{"compound": "α-SnS", "space_group": "Pnma", "system": "-2% uniaxial strain along [001]", "method": "PET-OMat-S (machine-learned potential)", "κl,avg (300 K) [W m-1 K-1]": 1.536, "isotropic average of the lattice thermal conductivity tensor at room temperature in the absence of isotopic disorder [W m-1 K-1]": 1.551, "experimental value": "unstrained SnS (Pnma): thermal conductivity 3.03 W/(m K) (single crystal, 298 K, lattice part, before Se alloying)"}
{"compound": "BaCu₂O₂", "space_group": "I4₁/amd", "method": "r2SCAN meta-GGA", "κl,avg (300 K) [W m-1 K-1]": 2.980, "300 K lattice thermal conductivity (LTC) transverse to the c axis [W m-1 K-1]": 3.333, "κph ∥ c at room temperature [W m-1 K-1]": 2.275, "isotropic average of the lattice thermal conductivity tensor at room temperature in the absence of isotopic disorder [W m-1 K-1]": 2.996}
{"compound": "YTaO₄", "space_group": "I4₁/amd", "method": "r2SCAN meta-GGA", "κl,avg (300 K) [W m-1 K-1]": 3.275, "300 K lattice thermal conductivity (LTC) transverse to the c axis [W m-1 K-1]": 3.172, "κph ∥ c at room temperature [W m-1 K-1]": 3.482, "isotropic average of the lattice thermal conductivity tensor at room temperature in the absence of isotopic disorder [W m-1 K-1]": 3.276}
{"compound": "YCuSSe", "space_group": "P3m1", "method": "PET-OMat-S+D3(BJ) (machine-learned potential)", "κl,avg (300 K) [W m-1 K-1]": 3.970, "300 K lattice thermal conductivity (LTC) transverse to the c axis [W m-1 K-1]": 4.449, "κph ∥ c at room temperature [W m-1 K-1]": 3.013, "isotropic average of the lattice thermal conductivity tensor at room temperature in the absence of isotopic disorder [W m-1 K-1]": 3.993}
{"compound": "GaAl₂BN₄", "space_group": "I4̄", "system": "at 2 GPa", "method": "PET-OMat-S (machine-learned potential)", "κl,avg (300 K) [W m-1 K-1]": 59.51, "300 K lattice thermal conductivity (LTC) transverse to the c axis [W m-1 K-1]": 63.79, "κph ∥ c at room temperature [W m-1 K-1]": 50.94, "isotropic average of the lattice thermal conductivity tensor at room temperature in the absence of isotopic disorder [W m-1 K-1]": 63.05}
{"compound": "ZrGeO₄", "space_group": "Cmmm", "system": "biaxially strained by +1.6% in the (010) plane", "method": "GGA-PBEsol", "κl,avg (300 K) [W m-1 K-1]": 13.28, "isotropic average of the lattice thermal conductivity tensor at room temperature in the absence of isotopic disorder [W m-1 K-1]": 13.44}
{"compound": "Hg₂MgSTe₂", "space_group": "Cm", "method": "r2SCAN meta-GGA", "remark": "doubtful", "κl,avg (300 K) [W m-1 K-1]": 0.663, "isotropic average of the lattice thermal conductivity tensor at room temperature in the absence of isotopic disorder [W m-1 K-1]": 0.666}
{"compound": "ordered ZnS₀.₃₇₅Se₀.₆₂₅", "space_group": "R3m", "method": "PET-OMat-S+D3(BJ) (machine-learned potential)", "κl,avg (300 K) [W m-1 K-1]": 12.49, "300 K lattice thermal conductivity (LTC) transverse to the c axis [W m-1 K-1]": 13.17, "κph ∥ c at room temperature [W m-1 K-1]": 11.14, "isotropic average of the lattice thermal conductivity tensor at room temperature in the absence of isotopic disorder [W m-1 K-1]": 12.96}
{"compound": "Mg2GeO4", "space_group": "Fd-3m", "method": "r2SCAN meta-GGA", "κl,avg (300 K) [W m-1 K-1]": 36.49, "isotropic average of the lattice thermal conductivity tensor at room temperature in the absence of isotopic disorder [W m-1 K-1]": 38.18}
{"compound": "NaLaSe₂", "space_group": "P3̄m1", "method": "r2SCAN meta-GGA", "κl,avg (300 K) [W m-1 K-1]": 1.991, "300 K lattice thermal conductivity (LTC) transverse to the c axis [W m-1 K-1]": 2.543, "κph ∥ c at room temperature [W m-1 K-1]": 0.888, "isotropic average of the lattice thermal conductivity tensor at room temperature in the absence of isotopic disorder [W m-1 K-1]": 2.004}
{"compound": "InAlPAs", "space_group": "P3m1", "method": "PET-MAD-S 1.6 (machine-learned potential)", "κl,avg (300 K) [W m-1 K-1]": 35.00, "300 K lattice thermal conductivity (LTC) transverse to the c axis [W m-1 K-1]": 37.34, "κph ∥ c at room temperature [W m-1 K-1]": 30.32, "isotropic average of the lattice thermal conductivity tensor at room temperature in the absence of isotopic disorder [W m-1 K-1]": 35.09}
{"compound": "Ba₆ZrO₈", "space_group": "Fm3̄m", "method": "PET-MAD-S 1.6+D3(BJ) (machine-learned potential)", "κl,avg (300 K) [W m-1 K-1]": 1.683, "isotropic average of the lattice thermal conductivity tensor at room temperature in the absence of isotopic disorder [W m-1 K-1]": 1.685}
{"compound": "layered hexagonal MgMoN₂", "system": "+2% uniaxial deformation along [0001]", "method": "PET-OMat-S (machine-learned potential)", "κl,avg (300 K) [W m-1 K-1]": 45.98, "300 K lattice thermal conductivity (LTC) transverse to the c axis [W m-1 K-1]": 58.09, "κph ∥ c at room temperature [W m-1 K-1]": 21.76, "isotropic average of the lattice thermal conductivity tensor at room temperature in the absence of isotopic disorder [W m-1 K-1]": 54.52}
{"compound": "LiTaRuSn", "space_group": "F4̄3m", "method": "r2SCAN meta-GGA", "κl,avg (300 K) [W m-1 K-1]": 18.45, "isotropic average of the lattice thermal conductivity tensor at room temperature in the absence of isotopic disorder [W m-1 K-1]": 19.64}
{"compound": "hexagonal ZnS", "method": "GGA-PBEsol", "κl,avg (300 K) [W m-1 K-1]": 41.61, "300 K lattice thermal conductivity (LTC) transverse to the c axis [W m-1 K-1]": 40.49, "κph ∥ c at room temperature [W m-1 K-1]": 43.85, "isotropic average of the lattice thermal conductivity tensor at room temperature in the absence of isotopic disorder [W m-1 K-1]": 47.33, "experimental value": "ZnS (F-43m): thermal conductivity 27 W/(m K) (300 K); ZnS (wurtzite, P63mc): thermal conductivity 27 W/(m K) (in the basal plane); ZnS (zincblende, F-43m): thermal conductivity 0.264 W/(cm K) (273 K)"}
{"compound": "MgCdZnO₃", "space_group": "P3m1", "system": "biaxially strained by -1.5% in the (0001) plane", "method": "PET-MAD-S 1.6 (machine-learned potential)", "κl,avg (300 K) [W m-1 K-1]": 18.24, "300 K lattice thermal conductivity (LTC) transverse to the c axis [W m-1 K-1]": 22.88, "κph ∥ c at room temperature [W m-1 K-1]": 8.964, "isotropic average of the lattice thermal conductivity tensor at room temperature in the absence of isotopic disorder [W m-1 K-1]": 19.53}
{"compound": "ZrSiO₄", "space_group": "I4₁/amd", "system": "biaxially strained by +2% in the (110) plane", "method": "PET-OMat-S+D3(BJ) (machine-learned potential)", "κl,avg (300 K) [W m-1 K-1]": 15.96, "300 K lattice thermal conductivity (LTC) transverse to the c axis [W m-1 K-1]": 15.04, "κph ∥ c at room temperature [W m-1 K-1]": 17.80, "isotropic average of the lattice thermal conductivity tensor at room temperature in the absence of isotopic disorder [W m-1 K-1]": 16.23, "experimental value": "unstrained ZrSiO4 (zircon, I41/amd): thermal conductivity 5.02 W/(m K) (ceramic, 298 K), thermal conductivity 0.0401 W/(cm K) (single crystal, in the basal plane, 318.7 K, natural crystal with some impurity), thermal conductivity 4.05 W/(m K) (single crystal, along c, 311 K, natural mineral, high vacuum apparatus)"}
{"compound": "B₂NP", "space_group": "Pmn2₁", "system": "-2.25% uniaxial deformation along [010]", "method": "PET-OMat-S (machine-learned potential)", "κl,avg (300 K) [W m-1 K-1]": 63.53, "isotropic average of the lattice thermal conductivity tensor at room temperature in the absence of isotopic disorder [W m-1 K-1]": 66.90}
{"compound": "ordered Mg₀.₅Zn₀.₅Se", "space_group": "R3m", "system": "at 1.5 GPa", "method": "r2SCAN meta-GGA", "κl,avg (300 K) [W m-1 K-1]": 13.75, "300 K lattice thermal conductivity (LTC) transverse to the c axis [W m-1 K-1]": 14.30, "κph ∥ c at room temperature [W m-1 K-1]": 12.64, "isotropic average of the lattice thermal conductivity tensor at room temperature in the absence of isotopic disorder [W m-1 K-1]": 14.58}
{"compound": "InGa2PAs2", "space_group": "P3m1", "method": "PET-MAD-S 1.6 (machine-learned potential)", "κl,avg (300 K) [W m-1 K-1]": 16.69, "300 K lattice thermal conductivity (LTC) transverse to the c axis [W m-1 K-1]": 18.73, "κph ∥ c at room temperature [W m-1 K-1]": 12.60, "isotropic average of the lattice thermal conductivity tensor at room temperature in the absence of isotopic disorder [W m-1 K-1]": 16.86}
{"compound": "GaBP₂", "space_group": "P4̄m2", "system": "biaxially strained by -1.2% in the (110) plane", "method": "PET-OMat-S (machine-learned potential)", "κl,avg (300 K) [W m-1 K-1]": 75.90, "300 K lattice thermal conductivity (LTC) transverse to the c axis [W m-1 K-1]": 84.30, "κph ∥ c at room temperature [W m-1 K-1]": 59.11, "isotropic average of the lattice thermal conductivity tensor at room temperature in the absence of isotopic disorder [W m-1 K-1]": 82.94}
{"compound": "Mg3HgSe4", "space_group": "P-43m", "system": "+1.6% biaxial strain in the (111) plane", "method": "PET-MAD-S 1.6 (machine-learned potential)", "κl,avg (300 K) [W m-1 K-1]": 3.381, "300 K lattice thermal conductivity (LTC) transverse to the c axis [W m-1 K-1]": 3.377, "κph ∥ c at room temperature [W m-1 K-1]": 3.388, "isotropic average of the lattice thermal conductivity tensor at room temperature in the absence of isotopic disorder [W m-1 K-1]": 3.473}
{"compound": "ordered In₀.₂₅Al₀.₇₅Sb", "space_group": "P3m1", "method": "PET-OMat-S (machine-learned potential)", "κl,avg (300 K) [W m-1 K-1]": 12.90, "300 K lattice thermal conductivity (LTC) transverse to the c axis [W m-1 K-1]": 14.83, "κph ∥ c at room temperature [W m-1 K-1]": 9.039, "isotropic average of the lattice thermal conductivity tensor at room temperature in the absence of isotopic disorder [W m-1 K-1]": 13.06}
{"compound": "fluorite-type SrCl2", "space_group": "Fm-3m", "method": "PET-OMAD-S (machine-learned potential)", "κl,avg (300 K) [W m-1 K-1]": 2.528, "isotropic average of the lattice thermal conductivity tensor at room temperature in the absence of isotopic disorder [W m-1 K-1]": 2.545, "experimental value": "thermal conductivity 2.2074 W/(m K) (ceramic, 299.01 K, 99% dense, hot pressed with 3 vol% TiO2, corrected for radiation and TiO2, radial heat flow)"}
{"compound": "zinc-blende SiGe", "space_group": "F-43m", "method": "r2SCAN meta-GGA", "κl,avg (300 K) [W m-1 K-1]": 133.0, "isotropic average of the lattice thermal conductivity tensor at room temperature in the absence of isotopic disorder [W m-1 K-1]": 202.5}
{"compound": "rutile SnO2", "space_group": "P42/mnm", "method": "r2SCAN meta-GGA", "κl,avg (300 K) [W m-1 K-1]": 45.27, "300 K lattice thermal conductivity (LTC) transverse to the c axis [W m-1 K-1]": 38.41, "κph ∥ c at room temperature [W m-1 K-1]": 58.97, "isotropic average of the lattice thermal conductivity tensor at room temperature in the absence of isotopic disorder [W m-1 K-1]": 47.90, "experimental value": "thermal conductivity 30.3 W/(m K) (ceramic, 311 K, 98% SnO2, bulk density 6.62 g/cm3), thermal conductivity 55 W/(m K) (rutile, in the basal plane), thermal conductivity 51.4 W/(m K) (tetragonal, single crystal, along c, 298 K, laser flash)"}
{"compound": "B₂AsP", "space_group": "P3m1", "system": "(3+3) SL", "method": "PET-OMat-S (machine-learned potential)", "κl,avg (300 K) [W m-1 K-1]": 249.6, "300 K lattice thermal conductivity (LTC) transverse to the c axis [W m-1 K-1]": 330.4, "κph ∥ c at room temperature [W m-1 K-1]": 87.94, "isotropic average of the lattice thermal conductivity tensor at room temperature in the absence of isotopic disorder [W m-1 K-1]": 268.1}
{"compound": "1T-HfSe2", "space_group": "P-3m1", "system": "-1.5% uniaxial strain along [11-20]", "method": "PET-MAD-S 1.6+D3(BJ) (machine-learned potential)", "κl,avg (300 K) [W m-1 K-1]": 6.087, "300 K lattice thermal conductivity (LTC) transverse to the c axis [W m-1 K-1]": 8.364, "κph ∥ c at room temperature [W m-1 K-1]": 1.533, "isotropic average of the lattice thermal conductivity tensor at room temperature in the absence of isotopic disorder [W m-1 K-1]": 6.139}
{"compound": "wurtzite CdSe", "space_group": "P63mc", "system": "+3.38% shear strain between [1-100] and [0001]", "method": "GGA-PBEsol", "remark": "doubtful", "κl,avg (300 K) [W m-1 K-1]": 7.054, "isotropic average of the lattice thermal conductivity tensor at room temperature in the absence of isotopic disorder [W m-1 K-1]": 7.230, "experimental value": "unstrained CdSe (P63mc): thermal conductivity 0.063 W/(cm K) (300 K)"}
{"compound": "InAl2N3", "space_group": "P3m1", "method": "PET-OMat-S (machine-learned potential)", "κl,avg (300 K) [W m-1 K-1]": 70.74, "300 K lattice thermal conductivity (LTC) transverse to the c axis [W m-1 K-1]": 85.69, "κph ∥ c at room temperature [W m-1 K-1]": 40.83, "isotropic average of the lattice thermal conductivity tensor at room temperature in the absence of isotopic disorder [W m-1 K-1]": 71.19}
{"compound": "Sn4S7Se", "space_group": "R3m", "system": "at 6 GPa", "method": "PET-OMat-S (machine-learned potential)", "κl,avg (300 K) [W m-1 K-1]": 7.692, "300 K lattice thermal conductivity (LTC) transverse to the c axis [W m-1 K-1]": 7.415, "κph ∥ c at room temperature [W m-1 K-1]": 8.247, "isotropic average of the lattice thermal conductivity tensor at room temperature in the absence of isotopic disorder [W m-1 K-1]": 7.879}
{"compound": "BeZnTe2", "space_group": "P-4m2", "method": "GGA-PBEsol", "remark": "doubtful: two programs disagree under PBEsol", "κl,avg (300 K) [W m-1 K-1]": 20.92, "300 K lattice thermal conductivity (LTC) transverse to the c axis [W m-1 K-1]": 21.97, "isotropic average of the lattice thermal conductivity tensor at room temperature in the absence of isotopic disorder [W m-1 K-1]": 22.74}